Computed values

Measurements on MnTe (P63/mmc) find a volume of 25.25 Å³/atom (diffraction).
Task: estimate the r2SCAN result for MnTe [I-4m2].
Answer: volume 31.4 Å³/atom

Q: What does TM give for Mg2Ni3Si Laves phase ([0001] axis strained uniaxially by -2%)?
A: The volume is 12.7 Å³/atom.

Q: What does r2SCAN+D3(BJ) give for SnW2S8 [P-3m1]?
A: The volume is 26.0 Å³/atom.

Q: What does SevenNet-l3i5 (machine-learned potential) give for monoclinic PdFe4 [C2/m, No. 12]?
A: The volume is 12.6 Å³/atom.

Q: What does MACE-MPA-0+D3(BJ) (machine-learned potential) give for LaZrNO2 [Imma]?
A: The volume is 14.1 Å³/atom.

Q: What does PBEsol give for tetragonal SrMg2Hg2 [I4/mmm, No. 139]?
A: The volume is 25.8 Å³/atom.

Q: What does PBEsol give for monoclinic CsRbNa2Cd2O4 [C2, No. 5] (under biaxial strain of -1.2% in the (001) plane)?
A: The volume is 18.2 Å³/atom.

Q: What does r2SCAN give for orthorhombic NiVO4 [Imma, No. 74]?
A: The volume is 9.8 Å³/atom.

Q: What does PBEsol give for orthorhombic LiSb3O4Cl2 [Amm2, No. 38]?
A: The volume is 16.2 Å³/atom.

Task: estimate the SCAN+rVV10 result for tetragonal ZrTaRu2 [P4/mmm, No. 123].
Answer: volume 16.3 Å³/atom

Task: estimate the r2SCAN result for tetragonal NaHg2GaS4 [I-42m, No. 121] (under biaxial strain of +0.75% in the (001) plane).
Answer: volume 24.5 Å³/atom

Task: estimate the PET-MAD-S 1.6 (machine-learned potential) result for RaSrSTe [Cm].
Answer: volume 36.6 Å³/atom

Q: What does rev-vdW-DF2 give for monoclinic RuSe4 [C2/m, No. 12]?
A: The volume is 21.2 Å³/atom.

Q: What does PET-OMat-S (machine-learned potential) give for orthorhombic Pd5Li [Cmmm, No. 65]?
A: The volume is 14.8 Å³/atom.

Q: What does rev-vdW-DF2 give for trigonal Bi2SbTe3 [P-3m1, No. 164] ([0001] axis strained uniaxially by -1.5%)?
A: The volume is 33.8 Å³/atom.

Q: What does HSE06 give for Al5PSb4 [R3m]?
A: The volume is 27.5 Å³/atom.